At the revPBE+D3 level, AlB2-type magnesium diboride [P6/mmm] shows a single-crystal elastic constant C33 of 280 GPa, a single-crystal elastic constant C44 of 88.5 GPa and a single-crystal elastic constant C66 of 199 GPa.
At the GGA-PBEsol level, lithium metagermanate (Li<sub>2</sub>GeO<sub>3</sub>) [Cmc2<sub>1</sub>] shows a single-crystal elastic constant C33 of 127 GPa, a single-crystal elastic constant C44 of 51.4 GPa and a single-crystal elastic constant C66 of 35.2 GPa.
At the PBE+D3 level, cubic rubidium borohydride [F-43m] shows a single-crystal elastic constant C33 of 35.5 GPa, a single-crystal elastic constant C44 of 5.3 GPa and a single-crystal elastic constant C66 of 5.3 GPa.
According to r2SCAN+D3, dicalcium nitride (Ca<sub>2</sub>N) [R-3m] has a single-crystal elastic constant C33 of 61.7 GPa, a single-crystal elastic constant C44 of 3.7 GPa and a single-crystal elastic constant C66 of 39.9 GPa.
According to GGA-PBEsol, zincblende silicon carbide has a single-crystal elastic constant C33 of 390 GPa, a single-crystal elastic constant C44 of 243 GPa and a single-crystal elastic constant C66 of 243 GPa. Experimentally, it has a C44 of 256 GPa (zinc blende (3C, beta), quoted earlier experiment).
At the GGA-PBE level, gillespite (FeBaSi<sub>4</sub>O<sub>10</sub>) shows a single-crystal elastic constant C33 of 90.3 GPa, a single-crystal elastic constant C44 of 16.5 GPa and a single-crystal elastic constant C66 of 39.7 GPa.
At the HSE level, α-titanium aluminum carbide 312 shows a single-crystal elastic constant C33 of 334 GPa, a single-crystal elastic constant C44 of 138 GPa and a single-crystal elastic constant C66 of 162 GPa.
According to PBE0, ferroelectric sodium nitrite has a single-crystal elastic constant C33 of 61.0 GPa, a single-crystal elastic constant C44 of 13.3 GPa and a single-crystal elastic constant C66 of 11.2 GPa.
At the MS2 level, rhenium tetraboride (ReB<sub>4</sub>) [P6<sub>3</sub>/mmc] shows a single-crystal elastic constant C33 of 1060 GPa, a single-crystal elastic constant C44 of 137 GPa and a single-crystal elastic constant C66 of 232 GPa.
According to GGA-PBE, MgAgAs-type hafnium nickel tin has a single-crystal elastic constant C33 of 238 GPa, a single-crystal elastic constant C44 of 73.2 GPa and a single-crystal elastic constant C66 of 73.2 GPa.
According to GGA-PBEsol, Tb<sub>3</sub>Fe<sub>5</sub>O<sub>12</sub> garnet has a single-crystal elastic constant C33 of 258 GPa, a single-crystal elastic constant C44 of 68.6 GPa and a single-crystal elastic constant C66 of 68.6 GPa.
According to GGA-PBEsol, mullite-type Mn<sub>2</sub>BiO<sub>5</sub> has a single-crystal elastic constant C33 of 285 GPa, a single-crystal elastic constant C44 of 83.3 GPa and a single-crystal elastic constant C66 of 70.7 GPa.
According to GGA-PBEsol, cubic boron arsenide [F-43m] has a single-crystal elastic constant C33 of 278 GPa, a single-crystal elastic constant C44 of 150 GPa and a single-crystal elastic constant C66 of 150 GPa. Experiment gives it a C44 of 149 GPa (zinc blende, single crystal, 300 K, picosecond ultrasonics with literature bulk modulus).
According to HSE06+D3, In<sub>2</sub>SrAs<sub>2</sub> [P6<sub>3</sub>/mmc] has a single-crystal elastic constant C33 of 102 GPa, a single-crystal elastic constant C44 of 32.4 GPa and a single-crystal elastic constant C66 of 37.2 GPa.
According to GGA-PBE, calcium magnesium metasilicate diopside has a single-crystal elastic constant C33 of 250 GPa, a single-crystal elastic constant C44 of 72.9 GPa and a single-crystal elastic constant C66 of 62.2 GPa.
At the vdW-DF3-opt2 level, CuAu-type IrNb shows a single-crystal elastic constant C33 of 459 GPa, a single-crystal elastic constant C44 of 139 GPa and a single-crystal elastic constant C66 of 49.7 GPa.
According to SCAN, zircon-type lutetium phosphate has a single-crystal elastic constant C33 of 417 GPa, a single-crystal elastic constant C44 of 87.4 GPa and a single-crystal elastic constant C66 of 23.4 GPa. As measured, LuPO4 (I41/amd) has a C33 of 382 GPa (Brillouin scattering), a C44 of 84.6 GPa (Brillouin scattering) and a C66 of 21.7 GPa (Brillouin scattering).
At the optB86b-vdW level, pyrope (Al<sub>2</sub>Mg<sub>3</sub>Si<sub>3</sub>O<sub>12</sub>) shows a single-crystal elastic constant C33 of 285 GPa, a single-crystal elastic constant C44 of 87.5 GPa and a single-crystal elastic constant C66 of 87.5 GPa. When Al2Mg3Si3O12 (Ia-3d) is measured, the C44 is 91.6 GPa (garnet, Brillouin scattering).
At the vdW-DF-cx level, rubidium tetrachlorocuprate (Rb<sub>2</sub>CuCl<sub>4</sub>) [Cmce] shows a single-crystal elastic constant C33 of 27.2 GPa, a single-crystal elastic constant C44 of 14.2 GPa and a single-crystal elastic constant C66 of 4.4 GPa.
At the r2SCAN+rVV10 level, Sn<sub>4</sub>Ni<sub>3</sub> [C2/m] shows a single-crystal elastic constant C33 of 195 GPa, a single-crystal elastic constant C44 of 71.5 GPa and a single-crystal elastic constant C66 of 53.0 GPa.
At the PBE+D3 level, ZnCr2O4 [Fd-3m] shows a single-crystal elastic constant C33 of 254 GPa, a single-crystal elastic constant C44 of 71.5 GPa and a single-crystal elastic constant C66 of 71.5 GPa.
At the vdW-DF2 level, B1 hafnium nitride shows a single-crystal elastic constant C33 of 497 GPa, a single-crystal elastic constant C44 of 96.8 GPa and a single-crystal elastic constant C66 of 96.8 GPa. When it is measured, the C44 is 150 GPa (295 K, neutron scattering).
At the LAK level, gold (Au) shows a single-crystal elastic constant C33 of 108 GPa, a single-crystal elastic constant C44 of 16.2 GPa and a single-crystal elastic constant C66 of 16.2 GPa. As measured, it has a C44 of 42 GPa (cubic, single crystal, 296.5 K).
At the SCAN level, h-holmium manganite shows a single-crystal elastic constant C33 of 346 GPa, a single-crystal elastic constant C44 of 104 GPa and a single-crystal elastic constant C66 of 60.3 GPa.
According to AM05, hexagonal zinc sulfide has a single-crystal elastic constant C33 of 146 GPa, a single-crystal elastic constant C44 of 29.4 GPa and a single-crystal elastic constant C66 of 34.4 GPa. As measured, ZnS (P63mc) has a C33 of 140 GPa (single crystal, ultrasonic), a C44 of 28.6 GPa and a C66 of 32.4 GPa.
According to BLYP, rutile titanium dioxide [P4<sub>2</sub>/mnm] has a single-crystal elastic constant C33 of 457 GPa, a single-crystal elastic constant C44 of 113 GPa and a single-crystal elastic constant C66 of 201 GPa. In experiments on it, the C33 is 480 GPa, the C44 is 123.8 GPa (single crystal, 300 K) and the C66 is 192 GPa (rutile, 298 K).
At the rev-vdW-DF2 level, defect stannite In<sub>2</sub>HgTe<sub>4</sub> shows a single-crystal elastic constant C33 of 36.8 GPa, a single-crystal elastic constant C44 of 17.6 GPa and a single-crystal elastic constant C66 of 23.4 GPa. In experiments on it, the C33 is 44.7 GPa (defect stannite, single crystal, 77 K or room temperature, ultrasonic pulse superposition), the C44 is 21.4 GPa (defect stannite, single crystal, 77 K, ultrasonic) and the C66 is 24.1 GPa (defect stannite, single crystal, 77 K or room temperature, ultrasonic pulse superposition).
According to revPBE, triclinic CuWO4 [P-1] (remark: it relaxed far from the starting structure) has a single-crystal elastic constant C33 of 137 GPa, a single-crystal elastic constant C44 of 53.7 GPa and a single-crystal elastic constant C66 of 52.4 GPa.
According to r2SCAN+rVV10, pyrite-type platinum diarsenide has a single-crystal elastic constant C33 of 342 GPa, a single-crystal elastic constant C44 of 82.3 GPa and a single-crystal elastic constant C66 of 82.3 GPa.
At the vdW-DF-cx level, alpha-gadolinium shows a single-crystal elastic constant C33 of 75.6 GPa, a single-crystal elastic constant C44 of 20.6 GPa and a single-crystal elastic constant C66 of 24.2 GPa. When it is measured, the C33 is 71.23 GPa (quoted from Palmer) and the C44 is 20.7 GPa (α, hcp, single crystal, 298 K, adiabatic).
At the MS2 level, galena (PbS) [Fm-3m] shows a single-crystal elastic constant C33 of 144 GPa, a single-crystal elastic constant C44 of 19.4 GPa and a single-crystal elastic constant C66 of 19.4 GPa. When PbS (Fm-3m) is measured, the C44 is 25 GPa (galena, single crystal, 298 K).
According to B3LYP, gadolinium hexaboride (GdB<sub>6</sub>) [Pm-3m] has a single-crystal elastic constant C33 of 470 GPa, a single-crystal elastic constant C44 of 56.3 GPa and a single-crystal elastic constant C66 of 56.3 GPa. As measured, GdB6 (Pm-3m) has a C44 of 42 GPa (single crystal, 200 K, ultrasonic).